Computed values

Ag2AuIn (P3m1) | PET-OMAD-S (machine-learned potential) | V/N: 18.1 Å3/atom
cubic perovskite LaAlO3 | LDA | V/N: 10.5 Å3/atom [experiment: volume 11.08 Å³/atom (diffraction)]
MoP (P-6m2) | MACE-MPA-0 (machine-learned potential) | V/N: 14.2 Å3/atom [experiment: volume 14.35 Å³/atom (diffraction)]
In4TeS (C2/m), 2/2 SL | PET-MAD-S 1.6 (machine-learned potential) | V/N: 27.8 Å3/atom
YRhIn2 (Cmcm) | r²SCAN | V/N: 21.7 Å3/atom
InAlNAs (P3m1) | GGA-PBEsol | V/N: 18.7 Å3/atom
NaCl-type LaN | r²SCAN | V/N: 18.6 Å3/atom [experiment: volume 18.50 Å³/atom (diffraction)]
LaAmI6 (P-6), 1/1 SL | GGA-PBEsol | V/N: 37.1 Å3/atom
MnPtNi2 (I-4m2) | GGA-PBEsol (remark: not the ground state) | V/N: 12.0 Å3/atom
Pd6AlIn (R-3m), 2 + 2 superlattice | OFR2 | V/N: 15.0 Å3/atom
Cu4TiGeSe3S3 (Cm), 2/2 SL | GGA-PBEsol | V/N: 19.5 Å3/atom
TiS (P-6m2) | TM | V/N: 14.6 Å3/atom [experiment: TiS (R-3m): volume 14.86 Å³/atom (diffraction)]